Simulation summary

crystal & symmetry & case & lab value & functional & result \\
\hline
monoclinic CH$_7$N$_7$O$_4$ & Pc, No. 7 & - & volume = 9.59 Å³/atom (293 K, diffraction) & LDA & V/N 8.3 Å³/atom \\
cubic Al$_4$As$_3$N & Pm$\bar{3}$m, No. 221 & - & - & HSE & electronic density of states near the Fermi level (within about 0.2 eV) 0.193 states/eV per atom \\
monoclinic V$_4$Cu$_5$O$_{12}$ & C2/c, No. 15 & - & - & r²SCAN & mean radius of the first coordination shell around the copper site 2.045 Å \\
tetragonal Ti$_2$FeIr$_2$CuGa$_2$ & P$\bar{4}$m2, No. 115 & P$\bar{4}$m2-type order, 67% pairs of dissimilar atoms & - & r²SCAN & theoretical E$_{gap}$ 0.00 eV \\